First-principles data

r²SCAN+rVV10 predicts that Bi2Sn3Se6 [R-3m, rhombohedral] has an average volume per atom of 27.9 Å³ per atom. r²SCAN+rVV10 predicts that AgGaP2S6 [Pbca, orthorhombic] has a sliding energy barrier of 9.93 meV Å⁻². r²SCAN+rVV10 gives HfTa2O3(PO4)2F2 [Pc, monoclinic] a net magnetization of 0.00 Bohr magnetons per atom. r2SCAN meta-GGA predicts that the (116) surface of Ta3NbW2Re4 [I4/mmm] has a vacuum work function of 4.46 eV. r2SCAN meta-GGA gives the CoPt2(116) surface [I41/amd, tetragonal] a ΔE_ads(H2O) at the r²SCAN level of -0.67 eV, a ΔE_ads(NH3) at the r²SCAN level of -1.05 eV and a r²SCAN relative adsorption energy ΔΔE_ads(H2O − NH3) of 0.37 eV. Measurements on CuGeO3 (Pmma) find a volume of 11.95 Å³/atom (diffraction). r²SCAN+U gives CuGeO3 [P21/c] an average volume per atom of 10.2 Å³ per atom. r2SCAN meta-GGA gives WNi3P12 [R-3, rhombohedral] (remark: the magnetic order is undecided) a net magnetization of 0.02 Bohr magnetons per atom. r2SCAN meta-GGA predicts that LiBaLaMoO6 [R3, rhombohedral] has an average volume per atom of 12.9 Å³ per atom. r2SCAN meta-GGA predicts that Re25Ga4 [I-43m] has a G of 74 GPa and a tensile modulus of 207 GPa. r2SCAN meta-GGA gives SiAsH [P3m1, trigonal] a formation energy per atom of -0.05 eV per atom. r²SCAN+rVV10 gives Y3Bi5O8I8 [Cmm2] a net magnetization of 0.00 Bohr magnetons per atom. HSE06 hybrid DFT predicts that V3O2(BO3) [P21212, orthorhombic] has a largest atomic magnetic moment of 2.15 Bohr magnetons and a magnetization of 0.00 T. r2SCAN meta-GGA gives the (010) surface of Nb2GeN [Cmcm] a vacuum work function of 4.81 eV. r2SCAN meta-GGA predicts that Rb2MgAlGe2 [Pccm, orthorhombic] has an average volume per atom of 29.2 Å³ per atom. r²SCAN+rVV10 predicts that Na2La2Hg3 [I4/mmm, tetragonal] has a formation energy per atom of -0.40 eV per atom. r2SCAN meta-GGA predicts that KNb12C8Se8 [P63/mmc, hexagonal] has an average volume per atom of 17.8 Å³ per atom. r2SCAN meta-GGA gives LiZn2BS4 [Pmc21, orthorhombic] a ρ_calc of 3.32 g/cm3, an energy above the convex hull of competing phases of 11 meV/atom and an atomization energy per atom of 3.76 eV per atom. HSE06 hybrid DFT gives CaYScO4 [Pnma, orthorhombic] a computed VBM–CBM gap of 5.16 eV. r2SCAN meta-GGA gives ZnTi6N4 [Cmcm] an average volume per atom of 11.2 Å³ per atom. r2SCAN meta-GGA predicts that TaSiSb [P4/nmm, tetragonal] has a ρ_calc of 10.06 g/cm3, an energy above the convex hull of competing phases of 71 meV/atom, an atomization energy per atom of 5.34 eV per atom and an electronic DOS g(E_F) of 0.20 per eV per atom. r2SCAN meta-GGA gives WFeAl2Si2 [Pmma, orthorhombic] a ρ_calc of 7.37 g/cm3, an energy above the convex hull of competing phases of 85 meV/atom and an atomization energy per atom of 5.06 eV per atom. r2SCAN meta-GGA gives the SrLa4NiS4(010) surface [Cmcm, orthorhombic] (without spin polarization) a vacuum work function of 1.68 eV. r²SCAN+rVV10 predicts that ZrSnSeS2 [Pnma, orthorhombic] has an average volume per atom of 24.9 Å³ per atom. r2SCAN meta-GGA gives the Ni20Sn3B6(110) surface [Fm-3m, cubic] (without spin polarization) a surface formation energy of 2.11 J/m².